DFT results

[WC] TaWO4 (Cmmm), +2% biaxial strain in the (001) plane: DOS within ~0.2 eV of E_F = 0.431 states/eV per atom
[PBE+U] WSO6, sheet (remark: doubtful): DOS within ~0.2 eV of E_F = 0.128 states/eV per atom
[PBEsol] HfZrS4 (Pc): ρ = 5.714 g/cm^3, nearest-neighbor distance averaged over all atoms = 2.511 Å, unit cell dimension a = 5.995 Å, unit-cell edge length b = 6.349 Å, unit-cell parameter c = 6.077 Å, interaxial angle β in the conventional cell = 90.32 deg
[PBE] Sm2Co3Ga9 (Cmcm): unit cell dimension a = 12.82 Å, unit-cell edge length b = 7.447 Å, unit-cell parameter c = 9.529 Å
[CHGNet 0.3.0 (machine-learned potential)] AuSbSSe (Amm2): atomic volume = 22.5 Å³ per atom
[HSE06] tausonite (SrTiO3), +0.5% strain applied along the [111] axis: calculated energy band gap = 3.40 eV; vs experimental value: unstrained SrTiO3 (Pm-3m): band gap 3.2 eV (bulk)
[vdW-DF-C09] InSe, two-dimensional crystal, in-plane strain: +4.8%, biaxial (remark: doubtful): harmonic mean of the directional hole effective masses = 1.991 m₀
[PBEsol+D3(BJ)] BaI2 (P-62m): calculated min. direct gap = 2.649 eV
[SCAN] YFeO3 (R3c): maximum local spin moment = 3.962 μB
[LDA] Au5Bi (R32), -0.8% strain applied along the [1-100] axis: DOS within ~0.2 eV of E_F = 0.259 states/eV per atom
[PBEsol] chalcopyrite CuGaSe2, (001) in-plane biaxial strain of -1.6%: calculated energy band gap = 0.21 eV; vs experimental value: unstrained CuGaSe2 (chalcopyrite, I-42d): band gap 1.7 eV
[PBE] CoAgCu (P3m1), -4.5% biaxial strain in the (0001) plane, other dimensions held: DOS within ~0.4 eV of E_F = 0.740 states/eV per atom, maximum local spin moment = 1.560 μB, ΔE vs. the undeformed cell = 70.08 meV/atom, direction-averaged in-plane stress σ_ip (positive for tension) = -21.16 GPa
[PET-OMat-S (machine-learned potential)] Ti3Ru5RhAl3 (P4mm), +3% strain applied along the [100] axis: ΔE vs. the undeformed cell = 9.975 meV/atom, uniaxial stress σ (positive in tension) = 7.308 GPa
[rVV10] face-centered cubic Cu: atomic volume = 12.2 Å³ per atom; vs experimental value: volume 11.81 Å³/atom (diffraction)
[CHGNet 0.3.0 (machine-learned potential)] ordered Cd0.5Zn0.5Te (P3m1) (remark: without LO-TO splitting): top zone-centre optical mode = 127 cm-1
[PBEsol] MoSe2, two-dimensional crystal, in-plane strain: +1.5%, biaxial: harmonic mean of the directional hole effective masses = 0.599 m₀, ΔE vs. the undeformed cell = 5.753 meV/atom, mean normal membrane stress (tension positive) = 2.041 N/m
[SCAN] RhS2 (Pnnm): calculated energy band gap = 0.00 eV
[PET-OMat-S (machine-learned potential)] ordered Sn0.25Ge0.75 (P-3m1), (0001) in-plane biaxial strain of -1.6%: atomic volume = 26.3 Å³ per atom
[PET-OMat-S (machine-learned potential)] VTaO4 (Cmmm), (100) in-plane biaxial strain of +0.5%: ΔE vs. the undeformed cell = 0.896 meV/atom, direction-averaged in-plane stress σ_ip (positive for tension) = 2.422 GPa
[rev-vdW-DF2] RhSBr (Pmmn): E_form = -0.62 eV/atom
[LDA] NaLaTi2O6 (Pmm2), at 7.5 GPa: unit cell dimension a = 3.774 Å, unit-cell edge length b = 7.657 Å, unit-cell parameter c = 3.774 Å, ρ = 5.385 g/cm^3, nearest-neighbor distance averaged over all atoms = 2.037 Å, smallest first-neighbour distance of oxygen = 1.841 Å
[rSCAN] ordered CdS0.25Se0.5Te0.25 (Pm), (010) in-plane biaxial strain of +2.25%: calculated min. direct gap = 0.626 eV
[PBE] TaS2, sheet: minimum optical phonon frequency ω_min at the Γ point (imaginary modes negative) = 218.4 cm-1
[r²SCAN] FePt (R-3m): DOS within ~0.2 eV of E_F = 0.770 states/eV per atom, mean magnitude of the group velocity on the Fermi surface = 4.632 10⁵ m/s, spin polarisation in the vicinity of the Fermi level = -57.58 %, maximum local spin moment = 3.115 μB; vs experimental value: FePt (P4/mmm): ordered moment 2.8 μB (for Fe)
[rev-vdW-DF2] Nb3MoS8 (Pmm2), under uniaxial strain of +2% in the [001] direction, other dimensions fixed: ΔE vs. the undeformed cell = 3.899 meV/atom, uniaxial stress σ (positive in tension) = 3.603 GPa
[PBEsol] ScAlO3 (R3), R3-type order, 71% pairs of dissimilar atoms: E_form = -3.30 eV/atom
[LDA] Be4I5Br3 (P1), -0.5% biaxial strain in the (001) plane (remark: doubtful): electron band mass = 0.46 m₀
[PET-OMAD-S (machine-learned potential)] Cs2CuSbBr6 (P4/mmm): bulk elastic modulus = 27 GPa
[PBE+D3(BJ)] GaBNP (P-6m2), (0001) in-plane biaxial strain of -1%: unit cell dimension a = 3.169 Å, unit-cell parameter c = 6.976 Å, ρ = 3.436 g/cm^3, nearest-neighbor distance averaged over all atoms = 1.830 Å, smallest first-neighbour distance of boron = 1.830 Å, distance from boron to the furthest atom in its first coordination sphere = 1.830 Å
[MACE-MPA-0 (machine-learned potential)] CrTiCN (Pm): atomic volume = 8.8 Å³ per atom
[LAK] ordered Ga0.25Sc0.75N (Imma) (remark: doubtful: it includes the strain energy of another functional's geometry): relative energy E_rel (reference: P4/mmm ordering) = -0.785 meV/atom
[r²SCAN] HgZnO2 (P3m1) (remark: doubtful: it includes the strain energy of another functional's geometry): E_form = -0.88 eV/atom